## VMnGe (P-62m, hexagonal)
r2SCAN results
formation energy per atom: -0.27 eV/atom

## orthorhombic LiGaS$_{2}$
PBE results
calculated minimum direct band gap: 2.94 eV
experimental value: band gap = 4.15 eV (orthorhombic Pna21, single crystal, optical absorption)

## half-Heusler LuNiBi
r2SCAN results
incompressibility: 93 GPa
shear modulus G: 59 GPa
Young's modulus of elasticity: 145 GPa

## PaO$_{2}$H (Fm-3m, cubic)
HSE06 results
calculated minimum direct band gap: 1.91 eV